We ran DFT-PBE on the (001) surface of orthorhombic PtSn4 [No. 68] (thickness t = 13.1 Å) and found that its workfunction is 4.21 eV. Measurements on PtSn4 (orthorhombic PtSn4, Ccce) find a work function of 4.7 eV (film, (010) face, photoemission secondary electron cut-off).
We ran r²SCAN+rVV10 on the (001) surface of Ti3CN2 [I4/mmm] (6.4 Å film) and found that its workfunction is 2.95 eV.
When a two-dimensional (2D) nanosheet of graphite (carbon) [No. 194] (4 layers thick) is calculated with rSCAN (remark: doubtful), the workfunction is 4.45 eV. Measurements on C (graphene monolayer, P63/mmc) find a work function of 4.65 eV (monolayer, ultraviolet photoemission spectroscopy).
When a two-dimensional (2D) nanosheet of 2H-tantalum disulfide (number of layers: 1) is calculated with DFT-r2SCAN, the workfunction is 6.04 eV. Experimentally, TaS2 (P63/mmc) has a work function of 5.6 eV.
We ran DFT-PBE on the (010) surface of orthorhombic AuCuSn2 [No. 44] (thickness t = 10.7 Å) and found that its workfunction is 4.43 eV.
We ran DFT-PBEsol on a neutral Cl vacancy defect (site 1 of 2) in a sheet of ordered ZrNCl0.75Br0.25 (supercell of 36 atoms) (remark: doubtful) and found that its workfunction is 4.22 eV.
When a (110)-cut slab of CoFe (~8 Å thick, outermost Fe replaced by Ga) is calculated with RPBE, the workfunction is 4.36 eV.
When the (100) surface of orthorhombic platinum monogermanide (thickness t = 8.7 Å) is calculated with DFT (LDA), the workfunction is 4.97 eV.